{"compound": "TlTeS", "space_group": "P1", "method": "HSEsol", "calculated minimum direct energy gap [eV]": 1.29, "crystal density [g cm⁻³]": 6.79, "energy relative to competing phases [meV/atom]": 28}
{"compound": "bismuth scandium sulfide BiScS3", "space_group": "Pnma", "system": "temperature: 300", "method": "r2SCAN+rVV10", "r2SCAN BTE lattice thermal conductivity along c at 300 K [W/(m·K)]": 1.33}
{"compound": "intermetallic Ta5W2", "space_group": "I4/mmm", "method": "r²SCAN", "atomic volume [Å^3/atom]": 17.4}
{"compound": "copper magnesium oxide CuMg2O3", "space_group": "Immm", "method": "r2SCAN+U", "E_form [eV atom⁻¹]": -2.24}
{"compound": "ordered Mg0.25Zn0.75O", "space_group": "Cm", "method": "r2SCANh", "remark": "without LO-TO splitting", "top zone-centre optical mode [cm⁻¹]": 563}
{"compound": "hafnium titanium nitride HfTi5N5", "space_group": "C2/m", "system": "(201)-oriented surface", "method": "r²SCAN", "E_surf [J m⁻²]": 2.10}
{"compound": "Sr5Si2P", "space_group": "I4/mcm", "method": "Meep, on r2SCAN", "193 nm extinction ratio as a wire-grid polarizer [dB]": 10.9, "transmission of the wire grid at 193 nm [%]": 23}
{"compound": "BaMg4Si3", "space_group": "P4/mmm", "method": "r²SCAN", "E_form [eV atom⁻¹]": -0.34}
{"compound": "HgAs2O6", "space_group": "P-31m", "method": "r²SCAN", "bulk elastic modulus [GPa]": 146}
{"compound": "intermetallic ScTaRu2", "space_group": "Fm-3m", "method": "r²SCAN", "atomic volume [Å^3/atom]": 15.8}
{"compound": "potassium zinc selenide K2ZnSe2", "space_group": "Ibam", "method": "r2SCAN+rVV10", "bulk elastic modulus [GPa]": 27}
{"compound": "TlGa(SeO4)2", "space_group": "P321", "method": "r2SCAN+rVV10", "calculated minimum direct energy gap [eV]": 3.86}
{"compound": "Ca5Sn3O", "space_group": "I4/mcm", "method": "HSE06", "atomic volume [Å^3/atom]": 28.4}
{"compound": "chalcopyrite copper aluminium ditelluride", "method": "strained cells' levels (r2SCAN, without spin-orbit coupling)", "electron deformation potential [eV]": 5.4}
{"compound": "cesium thallium calcium oxide CsTlCaO3", "space_group": "Cmcm", "method": "r²SCAN", "net magnetization [Bohr magnetons per atom]": 0.00}
{"compound": "columbite calcium metaniobate", "method": "PBEsol", "E_form [eV atom⁻¹]": -2.93, "lab value": "formation enthalpy = -2664 kJ/mol (powder, 298.15 K)"}
{"compound": "gadolinium iron oxide Gd3FeO6", "space_group": "Cmc21", "method": "r2SCAN+rVV10", "atomic volume [Å^3/atom]": 13.8}
{"compound": "intermetallic NiRhBe2", "space_group": "Fm-3m", "method": "PBEsol", "resistivity of a square wire of width 8 nm at 300 K [μΩ·cm]": 15.8}
{"compound": "silver beryllium tin selenide Ag2BeSnSe4", "space_group": "I-42m", "method": "HSE06", "HSE06 hole DOS mass [m_0]": 0.42, "hole Fermi surface complexity factor (HSE06)": 0.7, "smallest eigenvalue of the HSE06 hole effective mass tensor [m_0]": 0.48, "largest eigenvalue of the HSE06 hole effective mass tensor [m_0]": 0.63, "minimum same-k energy spacing between the topmost valence band and the next near the valence band maximum in HSE06 [eV]": 0.14, "assured HSE06 complexity factor for holes": 0.7}
{"compound": "ordered Mg0.5Cd0.5Se", "space_group": "I-42d", "system": "temperature: 300, mass of: Cd, mass: 200.6", "method": "Boltzmann equation in r2SCAN+rVV10, with Cd's mass set to 200.6", "κl,avg (300 K, BTE, r2SCAN, mass of one element modified) [W/(m·K)]": 3.93, "lattice thermal conductivity along the most conductive direction at 300 K (BTE, r2SCAN, atomic mass of one element changed) [W/(m·K)]": 3.94, "κ_lat along the lowest-conductivity axis (T = 300 K, BTE, r²SCAN, mass of one atomic species changed) [W/(m·K)]": 3.93, "lattice thermal conductivity anisotropy κ_max/κ_min at 300 K with one element's mass changed (BTE, r2SCAN)": 1.00, "κ_lat (avg., isotopically pure, 300 K, r2SCAN-BTE, mass of one element modified) [W/(m·K)]": 4.02, "average frequency-normalised phonon broadening at 300 K from Boltzmann transport in r2SCAN with a modified mass for one element [%]": 1.44}
{"compound": "intermetallic FeCo5Ga4", "space_group": "R-3m", "method": "r²SCAN", "shear modulus G [GPa]": 96, "Young's modulus (Y) [GPa]": 245}
{"compound": "gallium niobium nitride GaNb3N4", "space_group": "Pm-3m", "method": "PBEsol", "atomic volume [Å^3/atom]": 10.5}
{"compound": "Cu2MgSiSe2S2", "space_group": "C2", "method": "r²SCAN", "crystal density [g cm⁻³]": 4.13, "energy relative to competing phases [meV/atom]": 22, "atomisation energy per atom [eV atom⁻¹]": 3.88}
{"compound": "RbK2Ag3P2", "space_group": "R-3m", "method": "perturbation theory (r2SCAN)", "electronic relative permittivity εel provided to AMSET": 6.9}